Computed values

According to DFT (PBEsol), tetragonal GaAl4N5 (space group I-4, tetragonal) has a transverse elastic wave velocity in the polycrystal of 5.476 km s⁻¹ and a θD from the mean sound velocity of 823.0 K.
According to PET-OMAD-S (machine-learned potential), monoclinic Sr2WO5 (space group C2/c, monoclinic) has a bulk modulus B of 88 GPa.
At the PET-OMAD-S+D3(BJ) (machine-learned potential) level, trigonal InGa7Se6S2 (space group P3m1, trigonal) (at 1 GPa) shows a lowest zone-centre optic mode frequency (negative when imaginary) of 18.19 cm-1.
At the r2SCAN+D3(BJ) level, InAlS3 (space group R3m) (+2.25% biaxial strain in the (0001) plane, other dimensions held) shows an E(ε) − E(0) of 10.64 meV/atom and an average in-plane stress (σxx + σyy)/2 (tensile > 0) of 3.409 GPa.
According to hybrid DFT (HSE06), Mg3Pt3Ge (space group R-3m) (on the lattice of Mg3Rh3Ge) has an average DOS within approximately ±0.2 eV of the Fermi level of 0.287 states/eV per atom.
At the DFT (PBEsol) level, orthorhombic W2IrCo (space group Pmmm, orthorhombic) shows an average DOS within approximately ±0.2 eV of the Fermi level of 0.566 states/eV per atom, a Fermi velocity averaged over the Fermi surface of 4.773 10⁵ m/s, a modulus of rigidity (Hill average) of 147.5 GPa, a VRH-averaged elastic modulus E of 385.8 GPa, a Drude ħω_p (rms average over x, y and z) of 6.041 eV and a direction-averaged ρλ of 8.948 10⁻¹⁶ Ω m².
At the r2SCAN+D3(BJ) level, orthorhombic HfZrO4 (space group Pmn21, orthorhombic) shows a ⟨ε∞⟩ of 5.539 and a n_avg (long-wavelength limit, mean over directions) of 2.354.
At the mBJ level, wurtzite-stannite MnCu2SiS4 shows a largest on-site spin moment of 4.266 μ_B. As measured, it has an ordered moment of 4.1 μB (for Mn, give or take 0.1, at 2 K, by neutron diffraction, on a powder).
At the DFT (r2SCAN) level, tetragonal SiAs (space group I4mm, tetragonal) shows an electron-phonon resistivity at 300 K of 5.9 μΩ·cm.
At the DFT-LDA level, tetragonal SrCa2Zn (space group P4/mmm, tetragonal) shows an average DOS within approximately ±0.2 eV of the Fermi level of 0.940 states/eV per atom and a Fermi velocity averaged over the Fermi surface of 3.324 10⁵ m/s.
According to DFT (r2SCAN), antiperovskite Ca3SnO (space group Pm-3m) (+0.75% biaxial strain in the (110) plane) has a lowest zone-centre optic mode frequency (negative when imaginary) of 96.75 cm-1.
At the hybrid DFT (HSE06) level, rhombohedral Mg3N2 (space group R-3c, rhombohedral) shows a calculated bandgap of 2.32 eV. When Mg3N2 (anti-bixbyite, Ia-3) is measured, the band gap is 2.8 eV.